[DFT (PBEsol)] tetragonal Co₂NiRu (P4/mmm, No. 123) (remark: not the ground state): c-axis Drude plasma frequency = 5.202 eV, direction-averaged ρλ = 5.124 10⁻¹⁶ Ω m², basal-plane ρλ = 4.628 10⁻¹⁶ Ω m², (ρλ)_c = 6.520 10⁻¹⁶ Ω m²
[DFT (PBEsol)] monoclinic As₂Cl₂Co₂Ni (Cm, No. 8), sheared by +0.75% between the [010] and [001] axes: mean nearest-neighbour (NN) spacing = 2.208 Å, shortest center-to-vertex distance in the As coordination polyhedron = 2.166 Å, longest As–neighbour distance in the first coordination sphere = 2.456 Å
[DFT (PBE)] emplectite (BiCuS₂): longest Bi–neighbour distance in the first coordination sphere = 2.701 Å
[DFT (PBEsol)] trigonal Al₆N₅P (P3m1, No. 156): near-Fermi-level density of states (DOS, window half-width ≈ 0.4 eV) = 0.078 states/eV per atom
[PET-OMat-S (machine-learned potential)] orthorhombic CoFe₂Ni (Cmmm, No. 65): G_Hill = 54.29 GPa, modulus of elasticity (Hill average) = 145.7 GPa, ν (Hill average) = 0.342, polycrystalline longitudinal elastic wave velocity vl = 5.165 km s⁻¹, vt (polycrystal) = 2.531 km s⁻¹, elastic Debye temperature θD = 377.9 K
[HSE06@PBE] cubic Ba₄HfO₁₂Zr₃ (Im3̄m, No. 229), -1% (001) biaxial strain: calculated energy gap = 5.15 eV
[DFT (PBE)] InSbSeTe2, sheet, on the lattice of BiSbSeTe2 (remark: doubtful: the gap is so narrow that the bands may be crossed or inverted): calculated energy gap = 0.13 eV
[DFT (PBE)] hexagonal PRuSc (P6̄2m, No. 189): ΔEf = -1.20 eV/atom
[DFT (PBE)] Nb3SnS8 (P-4m2): calculated energy gap = 0.00 eV
[DFT (PBEsol)] TlNaI2 (P4/mmm), on the lattice of TlInI2 (remark: without LO-TO splitting): highest phonon wavenumber at q = 0 (without LO–TO splitting) = 103 cm⁻¹
[r2SCAN meta-GGA] rhombohedral S₄Se₃Zn₇ (R3m, No. 160), +1.6% (0001) biaxial strain: cell length a = 3.956 Å, lattice parameter c = 66.16 Å, calculated density = 4.571 g/cm^3, mean nearest-neighbour (NN) spacing = 2.372 Å, shortest center-to-vertex distance in the S coordination polyhedron = 2.332 Å, longest S–neighbour distance in the first coordination sphere = 2.389 Å
[r2SCAN+D3(BJ)] ZrSiC2 (P63mc), -2.25% uniaxial strain along [0001] (remark: doubtful): mean electronic dielectric constant ε∞ = 12.01, directionally averaged long-wavelength refractive index = 3.466
[DFT (PBE)] tetragonal FeMnNi₆ (P4/mmm, No. 123), +2.4% [001] uniaxial strain: magnetization M = 1.23 μB/atom
[r2SCAN meta-GGA] tetragonal InRbS₂ (I4/mcm, No. 140): electron band mass = 0.31 m_0
[HSEsol] orthorhombic BaK₂Si₄ (Ima2, No. 46), +1.5% biaxial (001) strain at constant perpendicular cell length: calculated min. direct gap = 1.878 eV
[optB88-vdW] Hf3TiN4 (Pm-3m), +1.5% biaxial strain in the (001) plane: near-Fermi-level density of states (DOS, window half-width ≈ 0.2 eV) = 0.404 states/eV per atom
[DFT (PBEsol)] monoclinic MgN₄Si₂Zn (Pc, No. 7): shortest center-to-vertex distance in the N coordination polyhedron = 1.736 Å, longest N–neighbour distance in the first coordination sphere = 1.765 Å
[r2SCAN meta-GGA] orthorhombic C₅Nb₃Ta₂ (Immm, No. 71): cell length a = 3.162 Å, unit-cell parameter b = 4.481 Å, lattice parameter c = 15.82 Å, calculated density = 10.38 g/cm^3, mean nearest-neighbour (NN) spacing = 2.232 Å, shortest center-to-vertex distance in the Ta coordination polyhedron = 2.221 Å
[PBE+D3(BJ)] HfNBr (R-3m), on the lattice of HfNCl: harmonic mean of the directional hole effective masses = 0.572 m_0
[DFT (PBE)] orthorhombic CCaO₃ (Pnma, No. 62), +2% (010) biaxial strain: cell length a = 6.801 Å, unit-cell parameter b = 8.402 Å, lattice parameter c = 4.633 Å, calculated density = 2.511 g/cm^3, mean nearest-neighbour (NN) spacing = 1.516 Å, shortest center-to-vertex distance in the C coordination polyhedron = 1.295 Å; vs measured: CCaO3 (Pnma): a = 5.748, b = 4.965, c = 7.964 Å (diffraction, on the paper's own axes); unstrained CCaO3 (orthorhombic, Pnma): density = 2.94 g/cm³ (single crystal)
[PET-OMat-S+D3(BJ) (machine-learned potential)] tetragonal As₂GaIn₂P (I4̄m2, No. 119): G_Hill = 28.54 GPa, modulus of elasticity (Hill average) = 74.11 GPa, C11 = 105.9 GPa, C12 = 27.90 GPa, C13 = 49.16 GPa, C33 = 87.53 GPa
[DFT (PBEsol)] SrPbTi2S6 (P4/mmm), at 1 GPa: ΔV/V0 = -1.141 %
[DFT (PBEsol)] GaN, +1.5% biaxial (0001) strain at constant perpendicular cell length: static dielectric constant κ = 10.9; vs measured: unstrained GaN (P63mc): static permittivity = 8.9 (300 K)
[DFT (PBEsol)] alpha-ClCs (Pm3̄m, No. 221), +0.75% (001) biaxial strain: volume = 34.1 Å³ per atom; vs measured: unstrained ClCs (Pm-3m): volume = 34.84 Å³/atom (diffraction)